Simulation summary

rock salt lead monosulfide | RPBE | ΔH$_{f}$: -0.5 eV atom⁻¹; vs lab value: formation enthalpy = -100 kJ/mol (298 K)
orthorhombic barium disilicate (space group Pnma, #62) | r²SCAN | ΔH$_{f}$: -3.2 eV atom⁻¹; vs lab value: formation enthalpy = -3.307 eV/atom (298 K, calorimetry)
wakefieldite-(Nd) (neodymium orthovanadate) | HSE06 (remark: without LO-TO splitting) | highest-frequency Γ mode without LO–TO splitting: 922 1/cm; vs lab value: highest zone-centre phonon = 871.1 cm⁻¹ (Raman)
monoclinic K$_{3}$GdF$_{6}$ (space group P2$_{1}$/c, #14) | BEEF-vdW | cell volume per atom: 20 Å³ per atom
yttrium gallium garnet (YGG) | PBE+D3 | static dielectric constant: 14; vs lab value: static permittivity = 12.6 (garnet)
trigonal barium nickel tantalate (space group P$\bar{3}$m1, #164) | r2SCAN+D3 | cell volume per atom: 13 Å³ per atom; vs lab value: volume = 13.53 Å³/atom (diffraction)
Ru2Ge3 (space group P-4c2) | HSEsol | a-axis length: 5.667 Å | unit-cell parameter c: 9.160 Å; vs lab value: a = 5.709 Å (tetragonal Ru2Si3 type, x-ray diffraction)
orthorhombic CsGdHgSe$_{3}$ (space group Cmcm, #63) | PBE+D3 | site-resolved spin magnetic moment of Gd: 6.88 μ_B